LDA (VWN) gives MnFeAl2 [P4/mmm] (+2% biaxial strain in the (100) plane) a total magnetic moment per atom of 0.6 μB per atom. Measurements on unstrained MnFeAl2 (alloy, Pm-3m) find a saturation moment per atom of 0.44 μB (2 K, SQUID).
PBEsol+SOC gives MoCuAl2 [P4/mmm] a total magnetic moment per atom of 0.1 μB per atom.
HSE06 gives MnCo2Sn [Fm-3m, #225] (+2.25% shear strain between [110] and [001]) a total magnetic moment per atom of 1.9 μB per atom. Experimentally, unstrained MnCo2Sn (Fm-3m) has a saturation moment per atom of 1.27 μB (saturation magnetisation).
PBEsol+SOC predicts that PdNO2Cl6 [Cmmm, #65] (at 1.5 GPa) has a total magnetic moment per atom of 0.1 μB per atom.
HSE06 predicts that CoNi2Ga [P4/mmm, #123] (-1% uniaxial strain along [001]) has a total magnetic moment per atom of 0.7 μB per atom.
LDA+SOC predicts that Heusler Co2MnGa has a total magnetic moment per atom of 1.0 μB per atom. Experimentally, Co2MnGa (Fm-3m) has a saturation moment per atom of 1 μB (cubic Heusler).
MS1 gives CaCuF6 [R-3, #148] (+1.6% biaxial strain in the (0001) plane) a total magnetic moment per atom of 0.1 μB per atom.
HSE06 gives Cs2PuCl6 [P-3m1, #164] (+2.4% biaxial strain in the (11-20) plane) a total magnetic moment per atom of 0.4 μB per atom.